DFT results

Compound & Space group & Case & Theory & Remark & Energy of formation [eV/atom] & measured \\
\hline
BaIn₂O₄ & P2₁/c & - & BLYP & - & -1.9 & - \\
FeB-type LaSi & Pnma & - & optB88-vdW & - & -0.7 & formation enthalpy -130 kJ/mol (298 K) \\
romarchite (SnO) & - & - & RPBE & - & -1.1 & formation enthalpy -68.4 kcal/mol, or -1.48 eV/atom (single crystal, 298 K) \\
InP & - & - & LAK & - & -0.5 & formation enthalpy -88.7 kJ/mol (298 K) \\
BeTe & F4̄3m & - & r2SCAN-L & - & -0.4 & - \\
Pd2HfGa & Fm-3m & - & vdW-DF3-opt2 & - & -0.7 & - \\
C15 Laves phase CeIr₂ & - & - & MS2 & - & -0.7 & - \\
Co3S4 & Fd-3m & - & vdW-DF3-opt2 & - & -0.6 & formation enthalpy -359.2 kJ/mol (298 K) \\
Tl₆SI₄ & P4/mnc & - & BLYP & it relaxed far from the starting structure & -0.7 & formation enthalpy -595 kJ/mol, or -0.561 eV per atom (at 298 K, by electromotive force measurements) \\
CaTe₂O₅ & P2₁/c & - & revPBE+D3 & - & -1.6 & - \\
Sc5Pb3 & P63/mcm & - & DFT-PBE & - & -0.5 & formation enthalpy -490.4 kJ/mol, or -0.6353 eV/atom (high-temperature direct synthesis calorimetry) \\
carlinite (Tl₂S) & - & - & r2SCAN-L & - & -0.5 & Tl2S (anti-CdI2 type): formation enthalpy -97 kJ/mol \\
full-Heusler Co₂FeGa & - & r2SCAN-optimized structure & RPA & from ferromagnetic hcp Co & -0.2 & formation enthalpy -103.2 kJ/mol (powder, 298 K, high-temperature direct synthesis calorimetry) \\
tetragonal Pt₂Si & - & - & r2SCAN+D3 & - & -0.8 & formation enthalpy -190 kJ/mol (298.15 K, calorimetry) \\
K2Zn(CN)4 & Fd-3m & - & vdW-DF2 & - & -0.3 & formation enthalpy -100 kJ/mol (298 K) \\
BaSrTi₂O₆ & Fm3̄m & - & DFT-PBE & - & -3.1 & - \\
cubic BaZrO₃ & - & - & r2SCANh & - & -3.6 & formation enthalpy -1780 kJ/mol, or -3.689 eV/atom (298 K, Barin's thermochemical tables) \\
Ba₃InS₄Cl & I4/mcm & - & BEEF-vdW & - & -1.9 & - \\
NaB₁₅ & Imma & - & revTPSS & - & 0.0 & - \\
wurtzite-stannite Cu2CdGeS4 & Pmn21 & - & r2SCAN+D4 & - & -0.5 & - \\
Tl3CuNb2Se12 & P21/c & - & DFT-HSE06 & it relaxed far from the starting structure & -0.5 & - \\
Cr₂(SO₄)₃ & R3̄ & - & r2SCAN+rVV10 & - & -1.8 & formation enthalpy -2950 kJ/mol (hexagonal, 298 K) \\
CsErZnSe₃ & Cmcm & - & DFT-PBE & - & -1.4 & - \\
AlB2-type ScB2 & P6/mmm & - & DFT-r2SCAN & - & -0.9 & formation enthalpy -63.3 kcal/mol (298 K) \\
Ni₃B & Pnma & - & vdW-DF3-opt2 & - & -0.3 & formation enthalpy -88.9 kJ/mol (orthorhombic, 298 K) \\
beryllonite (NaBePO₄) & - & - & r2SCAN+D3 & - & -2.7 & - \\
Ba₂B₆O₉(OH)₄ & P2₁ & - & PBE0 & - & -2.4 & - \\
blythite (Mn₅Si₃O₁₂) & - & - & DFT-PBEsol & - & -2.0 & - \\
elpasolite Cs₂NaBiCl₆ & - & - & r2SCANh & - & -1.9 & - \\
MnPd & Pm3̄m & - & DFT-r2SCAN & - & -0.5 & - \\
Ag₂In₂GeSe₆ & Cc & - & revTPSS & - & -0.3 & - \\
NaAsS2 & P21/c & - & DFT-PBE & - & -0.6 & - \\